Calculations on CeCuNTe (space group P4/nmm) with r2SCAN meta-GGA yield an average volume per atom of 19.3 Å³ per atom. With r²SCAN+rVV10, we obtain for Na2Bi2Al3F17 (space group P-1, no. 2) (non-spin-polarized) an average volume per atom of 12.2 Å³ per atom. Calculations on TaSiCl8 (space group P-1) with r²SCAN+rVV10 yield an average volume per atom of 26.6 Å³ per atom. Calculations on RbNaZrF6 (space group C2/m, no. 12) with r²SCAN0 yield an average volume per atom of 13.8 Å³ per atom. With r2SCAN meta-GGA, we obtain for ScMgSi (space group Pnma) an average volume per atom of 19.0 Å³ per atom. Calculations on Ca2Ni3Ge (space group R-3m) with r2SCAN meta-GGA yield an average volume per atom of 15.9 Å³ per atom. With HSE06 hybrid DFT, we obtain for CaTaO2N (space group P-1, no. 2) an average volume per atom of 13.2 Å³ per atom. Calculations on Li3P7 (space group R3c, no. 161) with r2SCAN meta-GGA yield an average volume per atom of 22.2 Å³ per atom. With r2SCAN meta-GGA, we obtain for Li2BeIrO4 (space group P4/nmm, no. 129) an average volume per atom of 10.9 Å³ per atom. With r2SCAN meta-GGA, we obtain for TlBa2O3F (space group P4/nmm) an average volume per atom of 18.4 Å³ per atom. Calculations on AcNi2Sn2 (space group C2/m) with r2SCAN meta-GGA yield an average volume per atom of 21.7 Å³ per atom. Calculations on Li2Fe2MoO5 (space group C2/m, no. 12) with r²SCAN+U yield an average volume per atom of 9.7 Å³ per atom. With HSE06 hybrid DFT, we obtain for NiMnS2 (space group R-3m, no. 166) an average volume per atom of 16.0 Å³ per atom. With r²SCAN+U, we obtain for Ba3Fe4MoO12 (space group C2, no. 5) an average volume per atom of 16.7 Å³ per atom. With r2SCAN meta-GGA, we obtain for RbLuCdF6 (space group P-3, no. 147) an average volume per atom of 14.7 Å³ per atom. With r2SCAN meta-GGA, we obtain for Cs4MnS4 (space group P2/m, no. 10) an average volume per atom of 37.0 Å³ per atom. Calculations on Cu3TaSe4 (space group P-43m, no. 215) with vdW-DF-cx yield an average volume per atom of 22.0 Å³ per atom. With HSE06 hybrid DFT, we obtain for Li5CaMgBi3 (space group Cm, no. 8) an average volume per atom of 24.6 Å³ per atom. With r²SCAN+D4, we obtain for SbCl5·H2O (space group P1, no. 1) an average volume per atom of 23.9 Å³ per atom. With r²SCAN+rVV10, we obtain for NaMg2PCl2 (space group R-3m, no. 166) an average volume per atom of 23.1 Å³ per atom. With r²SCAN+D4, we obtain for Ir2TeI4 (space group P-1, no. 2) an average volume per atom of 31.3 Å³ per atom. Calculations on Ag3AuS2 (space group R-3m) with r²SCAN+rVV10 yield an average volume per atom of 24.9 Å³ per atom. Measurements on Ag3AuS2 (P4132) find a volume of 19.13 Å³/atom (diffraction). Calculations on epsilon-Au3In (non-spin-polarized) with DFT (PBE) yield an average volume per atom of 18.9 Å³ per atom. Experiment gives Au3In (Pmmn) a volume of 17.98 Å³/atom (diffraction). Calculations on CaRe2O6 (space group Pmc21, no. 26) with r2SCAN meta-GGA yield an average volume per atom of 12.0 Å³ per atom.